We ran PBEsol on Sb-site Hf (site 2 of 4) in ordered Sb2S1.5Te1.5 (P1) (1/12 substitution) and found that its a is 4.107 Å, its lattice constant b is 6.946 Å, its unit cell dimension c is 10.21 Å, its mean distance between the dopant and its 6 nearest neighbours is 2.717 Å and its relative variation of the volume per atom is 0.995 %.
We ran PBEsol+D3(BJ) on Na4SiGeS5O (Cm) (remark: doubtful: it includes the strain energy of another functional's geometry) and found that its E_f is -1.23 eV per atom.
When the theta-Al2Cu(101) surface (d_slab = 7.5 Å) is calculated with PBEsol, the N(E) within ~0.2 eV of EF is 0.362 states/eV per atom.
When the zinc-blende gallium monophosphide(110) surface (d_slab = 11.5 Å) is calculated with HSE06@PBE, the calculated Eg is 1.78 eV. Experiment gives bulk GaP (cubic, F-43m) a band gap of 2.26 eV (300 K).
We ran PBE+D3 on a neutral H vacancy in perovskite potassium magnesium hydride (40 atoms per supercell) (remark: doubtful) and found that its total magnetic moment per cell is 0.000 μB and its maximum atom-resolved spin moment is 0.000 μB.
We ran revTPSS on Si-site Ge in Heusler-type trimanganese silicide (Ge doping level: 25%) and found that its N(E) within ~0.4 eV of EF is 0.771 states/eV per atom, its spin polarisation near the Fermi level is -11.53 %, its total magnetic moment per cell is 11.81 μB and its maximum atom-resolved spin moment is 1.697 μB.
We ran r2SCAN on MgGeN2 (R3m) (remark: doubtful) and found that its hole conductivity effective mass (directional harmonic mean) is 0.561 m0.
We ran PBEsol on a neutral Sb vacancy in In3P2Sb (I-4m2) (30 atoms per supercell) and found that its average outward relaxation of the first-neighbor shell around the defect is -0.487 Å and its largest host-atom relaxation distance is 0.593 Å.
We ran r2SCAN on Na2PdI2Br4 (I4/mmm) and found that its calculated Eg is 0.38 eV.
We ran HSE06 on a two-dimensional crystal of beta-H2CoO2 (2 ML) and found that its net magnetization is 0.60 Bohr magnetons per atom.
We ran PBE+D4+U on a neutral Cu interstitial in antifluorite K2O (Fm-3m) (48-atom cell) and found that its total magnetic moment per cell is 1 μB and its maximum atom-resolved spin moment is 0.247 μB.
We ran r2SCAN+rVV10 on the Pb2SnSe3(100) surface (Immm) (d_slab = 10.7 Å) and found that its calculated Eg is 0.00 eV. When Pb2SnSe3 (alloy, Fm-3m) is measured, the band gap is 0.1 eV (film, doped, 2 K, infrared Landau-level magneto-spectroscopy).
We ran PBE on the HfSnO4(010) surface (P2_1/m) (d_slab = 5.2 Å) and found that its mean NN distance is 2.034 Å, its film thickness t from the outermost nuclear positions is 4.484 Å and its shortest interatomic contact is 1.988 Å.
When Fe3CoPdNi (Cm) is calculated with PBEsol, the net magnetization is 1.73 Bohr magnetons per atom.
We ran rev-vdW-DF2 on Mo2SSeTe2 (P3m1) and found that its calculated energy gap between occupied and unoccupied states is 0.000 eV.
We ran PBEsol on the MgCdZnO3(11-20) surface (P3m1) (d_slab = 6.6 Å) and found that its mean NN distance is 1.945 Å, its film thickness t from the outermost nuclear positions is 5.509 Å and its shortest interatomic contact is 1.845 Å.
We ran PBEsol on Be2Si2As3P (Pm) and found that its a is 6.411 Å, its lattice constant b is 3.725 Å and its unit cell dimension c is 6.454 Å.
When S substituting for N (site 1 of 2) in Sc5N4P (R-3m) (1 in 16) is calculated with PBE, the substitution energy is 1.02 eV.
We ran LAK on ordered Ta0.5Nb0.5N (P-6m2) and found that its N(E) within ~0.4 eV of EF is 0.054 states/eV per atom.
When the ScCd3(0001) surface (P6_3/mmc) (d_slab = 4.8 Å) is calculated with WC, the work function Φ is 4.05 eV.
We ran LDA on niobium iron antimonide half-Heusler and found that its calculated Eg is 0.52 eV. Measurements on it find a band gap of 0.41 eV (room-temperature FTIR reflectance).
We ran BLYP on HfZrTi2O8 (P2) and found that its mixing energy relative to ZrTiO4 and HfTiO4 in the P2/c structure is 0.089 meV atom⁻¹.
When N-site B in rock-salt zirconium(III) nitride (B doping level: 25%) is calculated with PBEsol, the a is 4.621 Å, the mean distance between the dopant and its 6 nearest neighbours is 2.310 Å and the relative variation of the volume per atom is 4.415 %.
When a neutral Ga vacancy in BaLaGaO4 (I4mm) (35-atom cell, chemical potentials of the pure elements) is calculated with PBE, the E_f is 7.24 eV.